half-Heusler ScPdSb (space group F-43m), biaxially strained by +0.75% in the (110) plane
functional: GGA-PBEsol
remark: without LO-TO splitting
top zone-centre optical mode: 217 1/cm

delafossite AgInO2 (space group R-3m)
functional: DFT-LDA
remark: without LO-TO splitting
top zone-centre optical mode: 627 1/cm
measured: highest zone-centre phonon 614 cm⁻¹ (3-layer polytype, powder, Raman)

tetragonal InGa4P5 (space group I-4)
functional: MACE-MPA-0 (machine-learned potential)
remark: without LO-TO splitting
top zone-centre optical mode: 349 1/cm

orthorhombic SiO2 (space group Pna21), +1.6% strain along [001], no Poisson relaxation
functional: BKS (force field)
remark: doubtful: it relaxed to a cell whose proportions differ from the given one's by over 8%; without LO-TO splitting
top zone-centre optical mode: 1254 1/cm
measured: unstrained SiO2 (rutile (stishovite), P42/mnm): highest zone-centre phonon 967 cm⁻¹ (Raman scattering)